Computed values

When MnIrZrMg (space group F4̄3m, #216) is calculated with HSE06 hybrid DFT (remark: without LO-TO splitting), the ω_max(Γ) is 293 1/cm.

We ran DFT (PBEsol) on Al₃Ru₂ (space group I4/mmm, #139) (strained +1.12% in shear between [100] and [001]) and found that its DOS near EF (about ±0.2 eV) is 0.280 states/eV per atom, its E_strained − E_unstrained is 0.644 meV atom⁻¹ and its shear stress is 1.357 GPa.

When Ba₂CoI₆ (space group C2/m, #12) is calculated with SCAN+rVV10 (remark: doubtful: it includes the strain energy of another functional's geometry), the heat of formation is -1.63 eV per atom.

We ran PET-OMat-S (machine-learned potential) on Ga₄Ni₄ScMgLa₂ (space group C2/m, #12) and found that its shear modulus (VRH average) is 28.31 GPa, its E_Hill is 76.13 GPa, its maximum zone-centre phonon frequency ω_max of the modelled cell is 266.9 1/cm, its mixing energy relative to LaScNi₂Ga₂ and LaMgNi₂Ga₂ in the P3̄m1 structure is 5.695 meV atom⁻¹, its VRH Poisson's ratio is 0.345 and its speed of sound (longitudinal, polycrystalline) is 4.304 km s⁻¹.

When Al7P4As3 (space group R3m) is calculated with DFT (PBEsol), the hole effective mass mh* harmonically averaged over directions is 0.306 m₀, the shear modulus (VRH average) is 43.01 GPa, the E_Hill is 109.5 GPa, the elastic constant C11 is 146.2 GPa and the elastic constant C12 is 51.97 GPa.

We ran r²SCAN+D3(BJ) on ZnGa2SiN4 (space group I-42m) (remark: without LO-TO splitting) and found that its ω_max(Γ) is 824 1/cm.

In experiments on unstrained SnSe (Pnma), the band gap is 0.9 eV (indirect). We ran DFT-LDA on α-tin selenide (space group Pnma, #62) (strained +2.25% in shear between [010] and [100]) (remark: doubtful: the cell may not be fully relaxed) and found that its calculated electronic band gap is 0.55 eV.

When Ge7Si3 (space group R3m) is calculated with GFN1-xTB (tight binding) (remark: without LO-TO splitting), the ω_max(Γ) is 376 1/cm.

When Y2ScInN4 (space group Pmm2) (-2.4% uniaxial strain along [001]) is calculated with HSE06 hybrid DFT, the calculated electronic band gap is 1.79 eV.

We ran vdW-DF-cx on In₄NSb₃ (space group Pmm2, #25) and found that its volume is 29.5 Å^3/atom.

Measurements on unstrained Ag2ZnSiO4 (Pc) find a volume of 12.98 Å³/atom (diffraction). We ran HSE06 hybrid DFT on Ag2ZnSiO4 (space group Pc) (+1.5% biaxial strain in the (001) plane) and found that its volume is 13.4 Å^3/atom.

When Rh₂ZrHf₃ (space group P4/mmm, #123) is calculated with DFT (PBEsol), the basal-plane ρλ is 9.879 10⁻¹⁶ Ω m², the (ρλ)_c is 22.44 10⁻¹⁶ Ω m², the VRH Poisson's ratio is 0.327, the speed of sound (longitudinal, polycrystalline) is 4.268 km s⁻¹, the isotropic aggregate VS is 2.166 km s⁻¹ and the elastic Debye temperature θD is 273.6 K.

We ran TM on InAlTeS₅ (space group P1, #1) and found that its effective mass of electrons is 0.76 m₀.

When Ga₄SeSTe₄ (space group P1, #1) is calculated with r2SCAN meta-GGA, the effective mass of electrons is 0.32 m₀.

When ZnMg₃CsPAs₂ (space group Pmm2, #25) is calculated with r2SCAN meta-GGA, the effective mass of electrons is 0.29 m₀.

When Sr2Au (space group I4/mmm) is calculated with SevenNet-l3i5 (machine-learned potential), the volume is 36.6 Å^3/atom.